Computed values

BaMgGa (P4/nmm)
functional: AM05
formation energy from the elements: -0.30 eV atom⁻¹

CrHfAs2 (P-3m1), +2% biaxial strain in the (0001) plane, other dimensions held
functional: PET-OMat-S (machine-learned potential)
frequency of the highest optical mode at Γ in the computed cell: 218.6 1/cm
strain-induced change in total energy: 9.250 meV per atom
average in-plane normal stress (+ tensile, − compressive): 3.631 GPa

BeZnTe2 (P-4m2), +0.75% uniaxial strain along [001]
functional: HSE06
theoretical energy band gap: 2.52 eV

Sn2GeSSe5 (P3m1), [11-20], [1-100] shear strain component = +3.6%
functional: r²SCAN+D3(BJ)
average distance from each atom to its closest neighbor: 2.606 Å
shortest bond length from Sn to its first coordination sphere: 2.665 Å
distance from Sn to its farthest first-shell neighbor: 2.703 Å

Pt3Pd5 (R-3m)
functional: PBEsol
bulk modulus K: 237 GPa

ordered VSe1.5Te0.5 (P-6m2)
functional: SCAN+rVV10
net magnetization: 0.34 μB per atom

orthorhombic NiGe, biaxial ε∥ = +0.8%, (010) plane
functional: r2SCAN
electronic density of states near the Fermi level (within about 0.2 eV): 0.312 states/eV per atom
strain-induced change in total energy: 0.734 meV per atom
average in-plane normal stress (+ tensile, − compressive): 1.016 GPa

Ta2Co (I4/mcm), biaxial ε∥ = +2%, (110) plane
functional: HSE06
theoretical energy band gap: 0.00 eV
experiment: unstrained Ta2Co (C16, I4/mcm): band gap = 0 eV (a metal, no gap)

KRbTlI3 (C2/c)
functional: r2SCAN
theoretical energy band gap: 3.78 eV

BeCu2SiS4 (I-42m)
functional: HSE12
cell volume per atom: 16.7 A^3/atom

TiIrGeSi (P4mm)
functional: SG4
cell volume per atom: 14.2 A^3/atom

NbRh2Zn (Immm)
functional: PBEsol
electronic density of states near the Fermi level (within about 0.4 eV): 0.781 states/eV per atom
frequency of the highest optical mode at Γ in the computed cell: 224.2 1/cm

RuAl7 (Fmmm)
functional: PET-OMat-S (machine-learned potential)
bulk modulus K: 108 GPa

K2CrH5 (P4/mmm)
functional: HISS
remark: not the ground state; doubtful
average electron effective mass: 0.81 mₑ

tetragonal CaWO4
functional: MACE-MPA-0+D3(BJ) (machine-learned potential)
cell volume per atom: 13.3 A^3/atom
experiment: volume = 13.03 Å³/atom (diffraction)

CsLi2BiBr6 (R-3)
functional: HSE06
theoretical energy band gap: 4.25 eV

LiAgPb2I6 (R3), at p = 8 GPa
functional: r2SCAN
lowest zone-centre optic mode frequency (negative when imaginary): 35.06 1/cm
average ε∞: 6.749
long-wavelength index of refraction (isotropic average): 2.598

LaZrPt2Ge2 (P-3m1)
functional: PBEsol
formation energy from the elements: -1.05 eV atom⁻¹

CuAgIn (Cc)
functional: r2SCAN
mean Ag–neighbor distance (12 nearest neighbors): 2.964 Å
mean Cu–neighbor distance (12 nearest neighbors): 2.914 Å

Zn3SeTe2 (Cc)
functional: r2SCAN
εs: 10.3

Na2TiCrTe4 (P2/m)
functional: r²SCAN+rVV10
degree of spin polarisation around EF: 99.95 %
largest single-site spin moment (m_max): 3.430 Bohr magnetons

KCO3 (R-3c)
functional: SevenNet-l3i5 (machine-learned potential)
lowest zone-centre optic mode frequency (negative when imaginary): 56.50 1/cm

YAgGa2Al (F222)
functional: r²SCAN+D3(BJ)-ATM
cell volume per atom: 18.7 A^3/atom

ZrReSn2S8 (C2/m)
functional: TM
remark: doubtful: it includes the strain energy of another functional's geometry
formation energy from the elements: -0.69 eV atom⁻¹

La2Ni3Ge (P-6m2), biaxial ε∥ = -1%, (0001) plane
functional: MACE-MPA-0 (machine-learned potential)
cell volume per atom: 20.2 A^3/atom

Ir5CuAl4 (P4/mmm)
functional: LDA
electronic density of states near the Fermi level (within about 0.2 eV): 0.275 states/eV per atom

NiAu (P4/nmm), at p = 4 GPa
functional: r²SCAN+rVV10
net magnetization: 0.31 μB per atom

WNb2VC4 (Pmm2)
functional: PBEsol
cell volume per atom: 10.5 A^3/atom

Pt4Ni3PdSi4 (I-42m)
functional: PBEsol
polycrystalline P-wave velocity: 5.057 km/s
S-wave velocity of the polycrystalline material: 2.338 km/s
θD from elastic constants: 333.5 K

SrLa2SnO6 (R-3)
functional: HSE06+BSE
n at 589 nm including e–h interaction: 2.094

InAl5As3P3 (P3m1), biaxial ε∥ = -1%, (0001) plane
functional: r2SCAN
remark: without LO-TO splitting
highest Γ-point phonon frequency: 468 1/cm

TiGaSi (Cmcm)
functional: r2SCAN
a-axis length: 3.646 Å
lattice parameter b: 13.59 Å
c: 3.619 Å
volumetric mass density: 5.396 g/cm^3
average distance from each atom to its closest neighbor: 2.546 Å
shortest bond length from Ga to its first coordination sphere: 2.570 Å